Calculated properties

With DFT-LDA, we obtain for MoAs₂ (No. 12) (shear strain of +5.4% between the [001] and [010] directions) a density of states within about 0.2 eV of the Fermi level of 0.322 states/eV per atom, an energy relative to the unstrained cell of 11.59 meV/atom and a shear stress of 4.159 GPa.

In the lab, unstrained V5B2Si (I4/mcm) shows a volume of 11.38 Å³/atom (diffraction). With PET-OMat-S (machine-learned potential), we obtain for V₅B₂Si (No. 140) (ε_biax = -1.6% in the (100) plane) a volume of 11 Å³/atom.

Calculations on NaP (No. 123) with GGA-PBEsol yield a density of states within about 0.2 eV of the Fermi level of 0.266 states/eV per atom and a mean Fermi velocity of 10.92 10⁵ m/s.

With GGA-PBE, we obtain for In8N5As3 (Pm) a density of 6.218 g/cm³, a mean distance to the nearest neighbour of 2.279 Å, a lattice constant a of 6.241 Å, a lattice constant b of 7.682 Å, a lattice constant c of 6.759 Å and a β of the conventional cell of 90.39 °.

Calculations on GaAlNAs (No. 156) with PBE+D3 yield a volume of 17 Å³/atom.

With WC, we obtain for Cd₆S₂Se₃Te (No. 157) (uniaxial strain ∥ [0001]: +2.4%) a calculated smallest direct gap of 0.601 eV.

With GGA-PBEsol, we obtain for ordered Al₀.₂₅Ga₀.₇₅P (No. 215) (ε_biax = -3% in the (001) plane) a lowest optical phonon at the zone centre (negative if imaginary) of 89.18 cm⁻¹.

With HSE06@PBE, we obtain for CaSO4 (F-43m) (+0.5% uniaxial strain along [001]) a calculated smallest direct gap of 6.684 eV.

With SevenNet-0+D3(BJ) (machine-learned potential), we obtain for ScPb₂TaO₆ (No. 38) a volume of 14 Å³/atom.

Calculations on Ga2AlPAs2 (Imm2) (+1% biaxial strain in the (001) plane) with GGA-PBE yield a volume of 23 Å³/atom.

With PBE+D4, we obtain for Ag₂CaH₂Cl₂ (No. 123) (remark: without LO-TO splitting) a highest zone-center phonon of 1658 cm-1.

With GGA-PBE, we obtain for PtRu₂GaAl₂ (No. 65) (pressure: 2.5 GPa) a volume of 14 Å³/atom.

Calculations on ordered Sr₀.₅Ca₀.₅Ag₂O₂ (No. 5) with GGA-PBEsol (remark: doubtful: it relaxed to a cell whose proportions differ from the given one's by over 8%) yield a volume of 16 Å³/atom.

With r2SCAN meta-GGA, we obtain for a sheet of ordered NbSe₁.₅S₀.₅ (+1.5% equibiaxial in-plane strain) a work function of 5.8 eV.

With GGA-PBE, we obtain for Ba₅Co₁₇Si₈ (No. 38) a largest spin moment on one atom of 1.290 μB.

Calculations on Ag₃Cd (No. 194) (uniaxial strain ∥ [0001]: -1.5%) with MACE-MPA-0 (machine-learned potential) yield a volume of 19 Å³/atom.

As measured, Ge (Fd-3m) has a transverse speed of sound of 3.18 km/s (298 K, quasi-isotropic) and a Debye temperature of 374 K (compiled low-temperature limit). Calculations on Ge (P43212) with PET-OMAD-S (machine-learned potential) yield a transverse speed of sound in a polycrystal of 2.428 km/s and an elastic Debye temperature of 294.0 K.

With HSE06 hybrid DFT, we obtain for HgGeSb₂Te₅ (No. 156) a calculated band gap of 0.0 eV.

Calculations on YScB₄N₆ (No. 8) with r2SCAN meta-GGA yield a density of 4.344 g/cm³, a mean distance to the nearest neighbour of 1.680 Å, a lattice constant a of 5.009 Å, a lattice constant b of 8.958 Å, a lattice constant c of 4.449 Å and a β of the conventional cell of 90.23 °.

With WC, we obtain for CoNiGeSi (Pmn21) a density of states within about 0.2 eV of the Fermi level of 0.324 states/eV per atom.

Calculations on a sheet of WS2 (+3% uniaxial strain along a shortest lattice vector) with MACE-MPA-0 (machine-learned potential) yield an energy relative to the unstrained cell of 6.831 meV/atom and a uniaxial stress, positive in tension of 2.299 N/m.

With GGA-PBEsol, we obtain for β′-NbRu (pressure: 15 GPa) (remark: doubtful: the average over energy may be far from the value at the Fermi level itself, and can even change the other way) a density of states within about 0.2 eV of the Fermi level of 1.098 states/eV per atom.

Calculations on Ba₂CuSe₃ (No. 174) with SevenNet-l3i5 (machine-learned potential) (remark: without LO-TO splitting) yield a highest zone-center phonon of 231 cm-1.

Calculations on CdVO3 (Cmmm) with B3LYP (remark: doubtful: it includes the strain energy of another functional's geometry) yield an energy relative to the Cmcm structure of 343.4 meV/atom.

With GGA-PBE, we obtain for Al₂Pb (No. 139) a volume of 23 Å³/atom.

With GGA-PBE, we obtain for a sheet of GeBiInTe₄ (-0.5% equibiaxial in-plane strain) (remark: doubtful: the k-points may have missed a band edge, or a crossing of bands) an ionization potential of 4.9 eV.

With LDA+U, we obtain for MnSnTa₂O₈ (No. 12) (AFM, alternating (110) planes) a largest spin moment on one atom of 4.468 μB.

With GGA-PBEsol, we obtain for Ru₇Co (No. 229) (remark: doubtful) a density of states within about 0.2 eV of the Fermi level of 2.246 states/eV per atom.

Calculations on SnZnO₂ (No. 6) with rev-vdW-DF2 yield a calculated smallest direct gap of 0.681 eV.

Calculations on PbHfO2S (P4/mmm) (at 7.5 GPa) with PET-OMAD-S (machine-learned potential) yield a volume of 16 Å³/atom.

With GGA-PBE, we obtain for ordered W₀.₂₅Mo₀.₇₅N (No. 10) a volume of 10 Å³/atom.

With HSE06@PBE, we obtain for NaH (No. 225) (uniaxial strain ∥ [001]: -1.2%) a calculated band gap of 4.9 eV.